First-principles data

[DFT (PBEsol)] half-Heusler BiLuPt: a-axis length = 6.580 Å [observed: a = 6.578 Å (single crystal, X-ray diffraction)]